Calculated properties

Within G0W0 from r²SCAN, wurtzite aluminium arsenide in P63mc is found to have a N_v*K* (holes, G_0W_0) of 0.8, a m_h* (G0W0, lightest direction) of 0.51 m_0, a one-shot GW effective mass of holes in the heaviest direction of 1.05 m_0, an assured p-type complexity factor calculated with G0W0 of 0.8 and an assured valence-band density of states effective mass in the G0W0 approximation of 0.55 m_0.
MgZn2S3 in Cmc21 was studied in DFT-r2SCAN, where its lattice thermal conductivity along the a axis at 300 K from the Boltzmann transport equation with r2SCAN equals 14.42 W/m-K, its κ_L along b at 300 K (r2SCAN, phonon BTE) equals 15.49 W/m-K, its lattice contribution to the c-axis thermal conductivity at 300 K from Boltzmann transport theory at the r2SCAN level equals 16.80 W/m-K, its r2SCAN BTE mean free path Λ_50 at 50% thermal conductivity accumulation at 300 K equals 286.1 nm, its mean κ_lat at 300 K with no phonon–isotope scattering (r2SCAN phonon BTE) equals 16.03 W/m-K and its 4-phonon to total scattering rate ratio for heat-carrying modes (phonon BTE, r2SCAN, 300 K) equals 10.1 %.
Within r²SCAN+rVV10, Zr2SeS5 in Pm is found to have a formation energy per atom of -1.4 eV/atom.
Cs2K in I4/mmm was studied in r²SCAN+rVV10, where its formation energy per atom equals 0.0 eV/atom.
Within DFT-HSE06, SiS2 (silicon(IV) sulfide) in P21/c is found to have a calculated minimum direct energy gap of 4.12 eV.
Cu4CdZnSn2S8 in P-42m was studied in Boltzmann equation in r²SCAN+rVV10, where its κ_ph anisotropy ratio (max/min, 300 K, r2SCAN-BTE) equals 1.30, its 300 K lattice thermal conductivity (LTC) in the lowest-κ direction from r2SCAN Boltzmann transport calculations equals 5.74 W/m-K, its mode-averaged phonon linewidth normalized by frequency at 300 K in r2SCAN with van der Waals corrections equals 1.7 % and its directionally averaged lattice thermal conductivity κ_L at 300 K from the r2SCAN phonon BTE equals 6.88 W/m-K.
Within DFT-r2SCAN, BaPdPtSb2 in I4/mmm is found to have a B_0 of 84 GPa.
InVO4 (indium orthovanadate) in Cmcm was studied in r²SCANh, where its V/N equals 13 Å³/atom. When InVO4 (Cmcm) is measured, the volume is 13.53 Å³/atom (diffraction).
Within Boltzmann equation in r²SCAN, MgZnO2 in P3m1 is found to have a wave-like tunneling fraction of the lattice thermal conductivity at 300 K from the Boltzmann transport equation with r2SCAN of 0.24 %, a κ_ph anisotropy ratio (max/min, 300 K, r2SCAN-BTE) of 1.42, a r2SCAN phonon thermal conductivity κ_ph in the direction of poorest heat conduction at 300 K of 36.1 W/m-K, an average phonon linewidth-to-frequency ratio at 300 K from the Boltzmann transport equation with r2SCAN of 0.86 % and a directionally averaged lattice thermal conductivity κ_L at 300 K from the r2SCAN phonon BTE of 46.33 W/m-K.
Within DFT-HSE06, CaCu2O4 in I41/a is found to have a V/N of 11 Å³/atom.
ZnSnF6 (zinc hexafluorostannate) in R-3 was studied in DFT-r2SCAN, where its r2SCAN high-frequency relative permittivity equals 2.26.
Ti4MoSe4 in I4/m was studied in phonons alone in r²SCAN, at 300 K, where its r2SCAN electron mean free path at 300 K, including any spin-orbit correction equals 4.2 nm and its ρ_ph(300 K) equals 66.80 μΩ·cm.
Within r²SCAN+rVV10, harmonic, Ag2CdGeS4 in I-4 (element: Ge) is found to have a r2SCAN frequency of the lowest optical mode at Γ (negative values denote imaginary frequencies) of 18 cm^-1, a highest Γ-point phonon frequency without LO-TO splitting (r2SCAN) of 373 cm^-1, a lowest wavenumber of the cell-doubling phonons calculated with r2SCAN (negative if imaginary) of 25 cm^-1, a softest unstable phonon frequency calculated with the r2SCAN functional (negative, or 0 if there is none) of 0 cm^-1, a phonon cutoff frequency from r2SCAN of 396 cm^-1 and an avg. phonon freq. (DFT, r2SCAN) of 183 cm^-1.
a (021)-oriented InGaSeS2 surface in Cc was studied in DFT-r2SCAN, where its surface formation energy equals 0.5 J m⁻².
Within DFT-r2SCAN, Ca4Ta2O9 in P-3c1 is found to have an optical dielectric constant of 3.64, a minimum optical phonon frequency at q = 0 of 68 cm^-1 and a highest Γ-point phonon frequency including LO–TO splitting of 774 cm^-1.
The (010) surface of LiMg3Pb2 in Ibam was studied in DFT-r2SCAN, where its surface formation energy equals 0.5 J m⁻².
Within an independent-particle absorption spectrum (r²SCAN, shifted to HSE06's gap), orthorhombic dicalcium silicide in Pnma is found to have a long-wavelength birefringence in the independent-particle approximation of 0.104, a polarization-dependent absorption edge shift of 0.46 eV, a zero-frequency IPA refractive index n(0) of 3.58, an ion-clamped dielectric constant within the independent-particle approximation (IPA) of 12.85, a theoretical maximum solar cell efficiency for a film 50 nm thick of 6.9 % and a calculated energy of the absorption threshold above the fundamental gap of 0.56 eV. Experimentally, Ca2Si (Pnma) has a refractive index of 3.53 (film, transmission and reflection spectra).
Within DFT-HSE06, Ba2GeTe2Se2 in P21/m is found to have a calculated minimum direct energy gap of 1.44 eV.
Within DFT-r2SCAN, Ba2ZnSi2O7 in C2/c is found to have a density of 4.72 g/cc, a formation energy with respect to competing phases of -18 meV atom⁻¹ and a cohesive energy of the solid of 5.90 eV/atom. As measured, Ba2ZnSi2O7 (C2/c) has a density of 4.75 g/cm³ (Eu-doped).
Within r²SCAN, from the Fermi surface, Nb12RhSn3 in Pmmm is found to have an average unscreened plasma frequency of 2.21 eV.
Within DFT-r2SCAN, the (21-30) surface of Sc3IrAl3Si2 in P-62m is found to have a surface formation energy of 1.6 J m⁻².
Within DFT-r2SCAN, Rb2TcCl6 in Fm-3m is found to have a 1/α at 30.4 nm (TDDFT) of 54.2 nm, a 1/α at 58.4 nm (TDDFT) of 7.9 nm, a R(30.4 nm) from TDDFT of 0.42 %, a R(58.4 nm) from TDDFT of 12.9 % and an α⁻¹(30.4 nm)/α⁻¹(58.4 nm) of 6.9.
Zr5ZnSn3 in P63/mcm was studied in DFT-r2SCAN, where its net magnetic moment μ equals 0.0 μB per atom.
Ag2CdSnTe4 in I-42m was studied in HSEsol, where its net magnetic moment μ equals 0.0 μB per atom.
fluorite-type cobalt disilicide in Fm-3m was studied in isotropic Eliashberg theory in r²SCAN, where its superconducting T_c within the isotropic approximation to Eliashberg theory equals 0.4 K. Experiment gives CoSi2 (Fm-3m) a superconducting temperature of 1.4 K (zero magnetic field).
Sr2NbO4 in I4/mmm was studied in r²SCAN+rVV10, from the optical spectrum, where its Drude plasma frequency equals 3.00 eV.
Within DFT-r2SCAN, MnFeCo2 in Fm-3m is found to have a B_0 of 203 GPa.
Within DFT-r2SCAN, monoclinic lithium metastannate in C2/c is found to have a shear modulus of 58 GPa and a Young's modulus E of 146 GPa.
Sc2TeSe2 in Immm was studied in DFT-HSE06, where its calculated minimum direct energy gap equals 2.11 eV, its density equals 4.62 g/cc and its formation energy with respect to competing phases equals 34 meV atom⁻¹.
Within DFT-r2SCAN, Zr8C2N3 in C2/m is found to have a shear modulus of 96 GPa and a Young's modulus E of 244 GPa.
orthorhombic strontium tin oxide in Pnma was studied in DD-RSH-CAM with spin-orbit coupling, where its calculated energy band gap equals 4.8 eV. Experiment gives it a band gap of 4.0 eV (approximate value).
Within at 0 K, r²SCAN+rVV10, Cs2S3 (dicesium trisulfide) in Cmc21 is found to have a largest linear electro-optic coefficient at constant strain of 9.13 pm/V, a largest product of refractive index cubed and clamped Pockels coefficient of 64.0 pm/V and a best-direction ratio of clamped n³r to the dielectric constant along the field of 9.859 pm/V.